Calculated properties

crystal; symmetry; system; method; volume per atom [A^3/atom]; experiment
CaZnSn; P63mc, hexagonal; at 0.5 GPa; SG4; 23; CaZnSn (P63mc) at ambient pressure: volume 23.86 Å³/atom (diffraction)
wurtzite-kesterite Cu2ZnSiS4; -; -1.2% biaxial strain in the (100) plane; r²SCAN+D3(BJ); 17; unstrained Cu2ZnSiS4 (Pmn21): volume 18.26 Å³/atom (296 K, diffraction)